DFT results

Al3GaSSeTe2, freestanding sheet | DFT-LDA (remark: doubtful: it includes the strain energy of another functional's geometry) | formation energy from the elements: -0.45 eV/atom
intermetallic Au3CuSn4 [C2/m] | PBEsol+D3(BJ) (remark: doubtful: it includes the strain energy of another functional's geometry) | formation energy from the elements: -0.20 eV/atom
FeSi-type AuBe | SevenNet-l3i5 (machine-learned potential) | formation energy from the elements: -0.15 eV/atom
yttrium gallium aluminum nitride (YGaAlN3) [Cm] | GGA-PBE | formation energy from the elements: -1.07 eV/atom
MnP-type PtSi | DFT-LDA (remark: doubtful: it includes the strain energy of another functional's geometry) | formation energy from the elements: -0.73 eV/atom [lab value: formation enthalpy = -120 kJ/mol (298.15 K)]
3R-WS2 [R3m], sheet, 1 layer | r2SCAN+rVV10 (remark: doubtful: it includes the strain energy of another functional's geometry) | formation energy from the elements: -0.91 eV/atom
CN2Ti3 [P-3m1] | GGA-PBE | formation energy from the elements: -1.46 eV/atom
double perovskite MgO6Sr2W [I4/m] | GGA-PBE (remark: doubtful: it includes the strain energy of another functional's geometry) | formation energy from the elements: -2.78 eV/atom
Nb5Te2S2 [C2/m] | optB88-vdW (remark: doubtful: it includes the strain energy of another functional's geometry) | formation energy from the elements: -0.62 eV/atom
Cl5Cs2FSi [I4mm] | r2SCAN+rVV10 (remark: doubtful: it includes the strain energy of another functional's geometry) | formation energy from the elements: -2.12 eV/atom
Br2Cl4Li3Na3 [C2/m] | GGA-PBEsol | formation energy from the elements: -1.77 eV/atom
RbO3Br [R3m] | r²SCAN | formation energy from the elements: -0.72 eV/atom [lab value: formation enthalpy = -367.27 kJ/mol (298 K)]
tungsten molybdenum nitride (WMo3N4) [P-6m2] | MACE-MPA-0 (machine-learned potential) | formation energy from the elements: -0.37 eV/atom
intermetallic PdPt2Ni12 [C2/m] | GGA-PBEsol (remark: doubtful: it includes the strain energy of another functional's geometry) | formation energy from the elements: 0.07 eV/atom
strontium zirconium titanium oxide (Sr2ZrTiO6) [I4/m] | GGA-PBE | formation energy from the elements: -3.35 eV/atom
cobalt platinum nickel silicide (CoPtNi2Si4) [P2_1/m] | r2SCAN+rVV10 (remark: doubtful: it includes the strain energy of another functional's geometry) | formation energy from the elements: -0.53 eV/atom
Al2Ga2LuO12Sc3 [R3] | GGA-PBE | formation energy from the elements: -2.90 eV/atom
Ir2GeSi [P21] | SevenNet-l3i5 (machine-learned potential) | formation energy from the elements: -0.43 eV/atom
Bi2Sb2Se3Te3 [Cm] | GGA-PBE | formation energy from the elements: -0.23 eV/atom
Cd2SSe [R3m] | r2SCAN+rVV10 (remark: doubtful: it includes the strain energy of another functional's geometry) | formation energy from the elements: -0.75 eV/atom
CdMgGa4O8 [F-43m] | DFT-LDA | formation energy from the elements: -2.25 eV/atom
magnesium cadmium mercury oxide (MgCdHgO3) [Cm] | SevenNet-0+D3(BJ) (machine-learned potential) | formation energy from the elements: -1.33 eV/atom
indium scandium gallium oxide (InScGa2O6) [R3] | MACE-MPA-0 (machine-learned potential) | formation energy from the elements: -2.31 eV/atom
Cs2SnI6 [Fm-3m] | GGA-PBEsol | formation energy from the elements: -1.14 eV/atom
AgCl6CsKSb [F-43m] | GGA-PBE | formation energy from the elements: -1.28 eV/atom
CdHg3S3Se3Zn2 [P31m] | DFT-LDA (remark: doubtful: it includes the strain energy of another functional's geometry) | formation energy from the elements: -0.46 eV/atom
GeLi8O8Si [Amm2] | MACE-MPA-0 (machine-learned potential) | formation energy from the elements: -2.29 eV/atom
yttrium scandium tantalum oxide (YScTa2O8) [P1] | GGA-PBEsol | formation energy from the elements: -3.29 eV/atom
HfO8Si2Zr [I-4m2] | GGA-PBE | formation energy from the elements: -3.16 eV/atom
GeSiTi2 [P-6m2] | optB88-vdW (remark: doubtful: it includes the strain energy of another functional's geometry) | formation energy from the elements: -0.38 eV/atom
Al5As2GaSb4 [Pm] | GGA-PBE | formation energy from the elements: -0.25 eV/atom
GeN4Si2 [P2_1/m] | PBE+D3(BJ) (remark: doubtful: it includes the strain energy of another functional's geometry) | formation energy from the elements: -0.82 eV/atom